compound & space group & system & measured & theory & result \\
\hline
AgInSiSe4 & I-4 & - & - & r2SCAN+rVV10 & volume 26 Å3/atom \\
titanium disulfide (TiS$_{2}$) & #122 & - & TiS2 (C2/m): volume = 39.12 Å³/atom (diffraction) & HSE06 & volume 27 Å3/atom \\
ScTi$_{2}$Ge$_{2}$N$_{6}$ & #166 & - & - & PBEsol & net magnetic moment μ 0.0 μB/atom \\
MgZr$_{4}$N$_{6}$(131) surface & #12 & - & - & r2SCAN & γ$_{surf}$ 1.3 J/m2 \\
TlInSeS & R3m & temperature: 300 & - & r2SCAN+rVV10 & κ$_{L}$ along c at 300 K (r2SCAN-BTE) 0.85 W m⁻¹ K⁻¹ \\
Sc$_{2}$PS & #166 & - & - & PBEsol & crystal density 3.60 g/cc; N(E$_{F}$) 0.36 per eV per atom \\
CuSbTeSe & #62 & - & - & a learned potential, on a structure that the potential relaxed and DFT didn't & volume after relaxation with a machine-learning interatomic potential instead of DFT 25.77 Å3/atom; ΔE$_{f}$ with both energy and relaxation from an ML potential instead of DFT -0.193 eV per atom; energy relative to competing phases from a machine-learning potential, on a geometry optimized with the potential but not with DFT 10 meV/atom \\
La$_{8}$Ti$_{2}$Nb$_{2}$W$_{12}$O$_{51}$ & #147 & - & - & r2SCAN & bulk modulus B 204 GPa \\
rubidium lead fluoride (RbPbF$_{3}$) & #161 & (01$\bar{1}$2) facet, differently terminated & - & r2SCAN & γ$_{surf}$ 0.2 J/m2 \\
beta-boron oxide & - & temperature: 300 & B2O3 (amorphous): thermal conductivity = 0.58 W/(m K) (300 K) & r2SCAN & lattice thermal conductivity along the most conductive direction at 300 K (BTE, r2SCAN) 117.59 W m⁻¹ K⁻¹; isotopically pure average lattice thermal conductivity at 300 K (r2SCAN, BTE) 112.51 W m⁻¹ K⁻¹; Γ$_{4ph}$/Γ$_{total}$ of heat-carrying phonons at 300 K (r2SCAN, BTE) 2.2 %; Λ at κ$_{cum}$/κ$_{L}$ = 0.5 (r2SCAN phonon BTE, 300 K) 163.7 nm; lattice thermal conductivity κ$_{a}$ at 300 K from r2SCAN BTE calculations 117.59 W m⁻¹ K⁻¹; lattice contribution to the thermal conductivity along b at 300 K (Boltzmann transport, r2SCAN meta-GGA) 98.38 W m⁻¹ K⁻¹ \\
Pb$_{4}$La$_{2}$O$_{7}$ & #2 & - & - & r2SCAN with independent particles and HSE06's gap, at long wavelengths & long-wavelength birefringence in the independent-particle approximation 0.074; static refractive index in the independent-particle approximation 2.14 \\
CaTi$_{2}$O$_{5}$ & #59 & - & - & r2SCANh & electronic dielectric constant 3.79; lowest zone-centre optical mode frequency 83 cm^-1; frequency of the highest optical mode at the Γ point (LO–TO splitting included) 991 cm^-1 \\
K$_{3}$Ag$_{2}$ & #15 & - & - & r2SCAN & plasma energy ħω_p (r2SCAN) 2.39 eV; electrical resistivity of a square nanowire 8 nm wide at 300 K (r2SCAN) 81.2 μΩ cm; phonon-limited resistivity at 77 K from the Ziman formula (r2SCAN) 9.92 μΩ cm; τ$_{Drude}$ (300 K, r2SCAN) 20.6 fs; r2SCAN relative temperature coefficient of the electron-phonon resistivity, d(ln ρ)/dT, at 300 K 0.337 % per K; resistivity anisotropy ρ$_{max}$/ρ$_{min}$ (r2SCAN) 1.75 \\
Bi2ZrO4F2 & Aea2 & - & - & HSE06 & volume 16 Å3/atom \\
Li2MgMn3GeAs2 & P4/nmm & - & - & r2SCAN & modulus of elasticity in shear 35 GPa; Young's modulus E 86 GPa \\
V$_{4}$CAs$_{3}$ & #194 & - & - & PBEsol & enthalpy of formation -0.6 eV per atom \\